r2SCAN predicts that Al6Ti (100) (C2/m, #12) (9.5-Å-thick slab) has a surface energy of 1.00 J/m2.
r2SCAN+SOC gives Ta_Nb in Nb4Sr3O12 (Im-3, #204) (on 1 of 8 sublattice sites) a substitution energy of -0.52 eV.
TASK gives a sheet of AuInTe2 (Pccm) (2 layers) an electron affinity of 3.82 eV.
HSE06 gives neutral V_Ti (7-fold site) in CoIr2Ti4 (R-3m, #166) (supercell of 28 atoms) a density of states within about 0.4 eV of the Fermi level of 0.494 states/eV per atom, a spin polarisation near the Fermi level of 16.36 % and a largest spin moment on one atom of 1.842 μB.
PBEsol gives neutral Pb_Co in Co2PbF6 (P-31m, #162) (supercell of 27 atoms) a mean outward shift of the defect site's first shell of neighbours of 0.360 Å and a largest shift of a host atom of 0.441 Å.
r2SCAN predicts that the (111) surface of L12 Ni3Ge (Pm-3m) (4.1 Å film) has a work function of 4.91 eV.
PBEsol gives In6Zr5Y (001) (Immm, #71) (6.7-Å-thick slab) a work function of 3.94 eV.
r2SCAN+rVV10 gives Cl_S (next to 2 Cd and 2 Zn) in Zn3Cd3S2Se4 (Pm, #6) (on 1 of 4 sublattice sites) a substitution energy of 1.16 eV.
HSE06 gives neutral Te_Bi (site 3 of 4) in Bi4S3Te3 (Cm, #8) (supercell of 30 atoms) a calculated widest gap near the Fermi level of 0.329 eV and a calculated gap between filled and empty levels of 0.000 eV. As measured, undoped Bi2Te1.5S1.5 (alloy, R-3m) has a band gap of 0.2 eV (ARPES at 10-80 K).
r2SCAN predicts that Ni_Rh in L10 RhV (on 1 of 16 sublattice sites) has a substitution energy of 0.44 eV.
r2SCAN+D3(BJ) predicts that Sb2SnTe3Se2 (P1, #1) has a mean electron effective mass of 0.63 m_e.
r2SCAN gives HfZr2Ag (P4/mmm) (remark: doubtful) a mean Fermi velocity of 2.616 10⁵ m/s.
HISS predicts that the (010) surface of LuSeO3F (P21/m) (13.8 Å film) has a calculated band gap of 6.11 eV.
SevenNet-0+D3(BJ) (machine-learned potential) predicts that AgIBr2 (C2/m, #12) (remark: doubtful: it relaxed to a cell whose proportions differ from the given one's by over 8%) has a lowest optical phonon at the zone centre (negative if imaginary) of 31.54 cm⁻¹.
OFR2 gives S_C in TlHf2C MAX phase (S doping level: 12.5%) a density of states within about 0.4 eV of the Fermi level of 0.303 states/eV per atom.
LDA gives Na_Y (15-fold site) in Y5Si3 (P63/mcm, #193) (on 1 of 20 sublattice sites) a density of states within about 0.4 eV of the Fermi level of 0.670 states/eV per atom.
r2SCAN gives H_O (next to 1 Cu) in Ca2CuO3 (dicalcium cuprate) (Immm, #71) (H doping level: 6.67%) a lattice constant a of 3.240 Å, a lattice constant b of 3.816 Å, a lattice constant c of 12.11 Å, a mean distance from the doped site to its nearest neighbour of 1.742 Å and a change in volume per atom of 0.665 %.
PBEsol predicts that AuO (110) (I41/a, #88) (9.6-Å-thick slab) has an ionization energy of 6.23 eV.
PET-OMAD-S (machine-learned potential) gives InPtPdCa2 (C2, #5) a volume of 22.2 Å³/atom.
PBEsol+DMFT gives Fe2Cu2Sr3As4 (P-3m1, #164) a largest lasting moment of a d shell in the paramagnet of 1.950 μB and a largest instantaneous moment of a d shell of 2.422 μB.
SCAN+rVV10 predicts that Hg_Ga in GaIr6Ru (P4/mmm, #123) (on 1 of 4 sublattice sites) has a density of states within about 0.4 eV of the Fermi level of 0.683 states/eV per atom.
HISS predicts that an ultrathin sheet of Mo3S2Se4 (Cm, #8) (1L nanosheet) has a calculated smallest direct gap of 2.015 eV and a hole mass (harmonic mean over directions) of 0.485 m_e.
PBEsol predicts that Al4Ni2Ru3Nb (010) (Amm2, #38) (8.4-Å-thick slab) has a density of states within about 0.2 eV of the Fermi level of 0.530 states/eV per atom.
r2SCAN predicts that the (100) surface of Mg2Cd3Te5 (I-4m2) (4.6 Å film) has a mean distance to the nearest neighbour of 2.744 Å, a distance between the film's outermost nuclei of 2.845 Å and a shortest distance between two atoms of 2.724 Å.
PBEsol gives a (001) film of Zr3NbBi (about 11 Å thick (on the ordered crystal's own axes), with As for the outermost Bi) a density of states within about 0.2 eV of the Fermi level of 1.253 states/eV per atom.
r2SCAN predicts that neutral N_i in SnPd5Mg6 (C2/m, #12) (supercell of 24 atoms) has a largest shift of a host atom of 0.421 Å.
SOGGA11 gives Ca_Sr in antiferrodistortive strontium titanium oxide (on 1 of 8 sublattice sites) a calculated widest gap near the Fermi level of 1.945 eV and a calculated gap between filled and empty levels of 1.945 eV. When undoped SrTiO3 (perovskite, I4/mcm) is measured, the band gap is 3.22 eV (single crystal, 8 K, photoluminescence).
HSE06 predicts that Sc_Pb (site 2 of 2) in Pb2TlLiO6 (R3, #146) (on 1 of 8 sublattice sites) (remark: doubtful: it includes the strain energy of another functional's geometry) has a substitution energy of -5.12 eV.
AM05 predicts that Ba2SrAlO (P4/mmm) has a density of states within about 0.4 eV of the Fermi level of 0.682 states/eV per atom.
PBEsol predicts that Mo2TiSiC4 (P3m1, #156) has a density of states within about 0.2 eV of the Fermi level of 0.260 states/eV per atom, a shear modulus (Hill average) of 56.05 GPa, a Young's modulus (Hill average) of 154.4 GPa, an elastic constant C11 of 300.6 GPa, an elastic constant C12 of 189.3 GPa and an elastic constant C13 of 175.4 GPa.
r2SCAN+rVV10 gives Sb_Ge (site 2 of 3) in Ge5Te6 (C2/m, #12) (on 1 of 15 sublattice sites) a density of states within about 0.4 eV of the Fermi level of 0.420 states/eV per atom.
LDA gives a sheet of MnC2O6 (R-3) (4 layers) an electron affinity of 6.57 eV.